With HSE06+D3(BJ), we obtain for 2H-tungsten diselenide (space group P6_3/mmc) (-3% uniaxial strain along [0001], other dimensions held) a theoretical VBM–CBM gap of 1.32 eV. As measured, unstrained WSe2 (P63/mmc) has a band gap of 1.35 eV (295 K, optical absorption and photoresponse).

Calculations on Cd5S2Se3 (space group Imm2) with HSE12s yield a theoretical VBM–CBM gap of 1.74 eV.

Calculations on TaAgAl (space group Imma) with GAM yield a mean atomic volume of 16.6 Å3/atom.

Calculations on germanium phosphide (space group R-3m) with BEEF-vdW yield a mean atomic volume of 23.6 Å3/atom. As measured, GeP (C2/m) has a volume of 20.75 Å³/atom (90 K, diffraction).